Simulation summary

AgCuSbO4 (space group P-1); the learned potential PET-MAD, at its own relaxed structure and not DFT's; MLIP-relaxed volume 14.50 Å3/atom; formation energy from a machine learning potential at its own optimized geometries -0.901 eV atom⁻¹; ΔE_MLIP vs. competing phases (all phases MLIP-relaxed) 112 meV atom⁻¹
BaSiS3 (space group P21/c); the learned potential PET-MAD, at its own relaxed structure and not DFT's; MLIP-relaxed volume 27.10 Å3/atom; formation energy from a machine learning potential at its own optimized geometries -1.563 eV atom⁻¹; ΔE_MLIP vs. competing phases (all phases MLIP-relaxed) 15 meV atom⁻¹
BaSrCu2S3 (space group P21/m); the learned potential PET-MAD, at its own relaxed structure and not DFT's; MLIP-relaxed volume 23.30 Å3/atom; formation energy from a machine learning potential at its own optimized geometries -1.451 eV atom⁻¹; ΔE_MLIP vs. competing phases (all phases MLIP-relaxed) 72 meV atom⁻¹
Ga10B11 (space group P1); the learned potential PET-MAD, at its own relaxed structure and not DFT's; MLIP-relaxed volume 13.32 Å3/atom; formation energy from a machine learning potential at its own optimized geometries 0.244 eV atom⁻¹; ΔE_MLIP vs. competing phases (all phases MLIP-relaxed) 244 meV atom⁻¹
celestite (SrSO4); the learned potential PET-MAD, at its own relaxed structure and not DFT's; MLIP-relaxed volume 12.55 Å3/atom; formation energy from a machine learning potential at its own optimized geometries -2.383 eV atom⁻¹; ΔE_MLIP vs. competing phases (all phases MLIP-relaxed) 49 meV atom⁻¹; vs observed: volume 12.83 Å³/atom (diffraction), formation enthalpy -1453.1 kJ/mol (298 K)
ScRuSn (space group I4/mmm); the learned potential PET-MAD, at its own relaxed structure and not DFT's; MLIP-relaxed volume 20.51 Å3/atom; formation energy from a machine learning potential at its own optimized geometries -0.617 eV atom⁻¹; ΔE_MLIP vs. competing phases (all phases MLIP-relaxed) -8 meV atom⁻¹
RhNbF8 (space group C2/c); the learned potential PET-MAD, at its own relaxed structure and not DFT's; MLIP-relaxed volume 11.50 Å3/atom; formation energy from a machine learning potential at its own optimized geometries -2.639 eV atom⁻¹; ΔE_MLIP vs. competing phases (all phases MLIP-relaxed) 85 meV atom⁻¹
P3N5 (space group P2/c); the learned potential PET-MAD, at its own relaxed structure and not DFT's; MLIP-relaxed volume 11.35 Å3/atom; formation energy from a machine learning potential at its own optimized geometries -0.248 eV atom⁻¹; ΔE_MLIP vs. competing phases (all phases MLIP-relaxed) 158 meV atom⁻¹; vs observed: P3N5 (Imm2): volume 9.25 Å³/atom (diffraction); P3N5 (phase not stated): formation enthalpy -71.4 kcal/mol (298 K)
Y2Te3 (space group P-4m2); the learned potential PET-MAD, at its own relaxed structure and not DFT's; MLIP-relaxed volume 31.88 Å3/atom; formation energy from a machine learning potential at its own optimized geometries -1.665 eV atom⁻¹; ΔE_MLIP vs. competing phases (all phases MLIP-relaxed) 54 meV atom⁻¹
SrGa2GeN4 (space group P3121); the learned potential PET-MAD, at its own relaxed structure and not DFT's; MLIP-relaxed volume 12.75 Å3/atom; formation energy from a machine learning potential at its own optimized geometries -0.618 eV atom⁻¹; ΔE_MLIP vs. competing phases (all phases MLIP-relaxed) 77 meV atom⁻¹
Sc2WN4 (space group Pnma); the learned potential PET-MAD, at its own relaxed structure and not DFT's; MLIP-relaxed volume 13.09 Å3/atom; formation energy from a machine learning potential at its own optimized geometries -1.465 eV atom⁻¹; ΔE_MLIP vs. competing phases (all phases MLIP-relaxed) -29 meV atom⁻¹
Mn3Sn2 (space group P-6m2); the learned potential PET-OMATPES, at its own relaxed structure and not DFT's; MLIP-relaxed volume 19.48 Å3/atom; formation energy from a machine learning potential at its own optimized geometries -0.070 eV atom⁻¹; ΔE_MLIP vs. competing phases (all phases MLIP-relaxed) 79 meV atom⁻¹